Calculated properties

Compound; Space group; Functional; Volume [Å³ per atom]; observed
LiBe₅; F4̄3m; r2SCAN; 8.9; -
LaPt₂Be₂; Fddd; r2SCAN; 17.3; -
TlBi₂O₄Br; P4/mmm; r2SCANh; 17.3; -
TaOI₂; C2/m; r2SCAN+D4; 27.4; volume = 26.61 Å³/atom (293 K, diffraction)
LiEuTe; Pnma; PBE; 26.4; -
Pa₂NiPTe; P6₃/mmc; r2SCAN; 21.3; -
Ag4P2O7; C2; r2SCAN; 13.9; -
BaMg₄GeAs₂; R3̄m; r2SCAN+rVV10; 24.7; -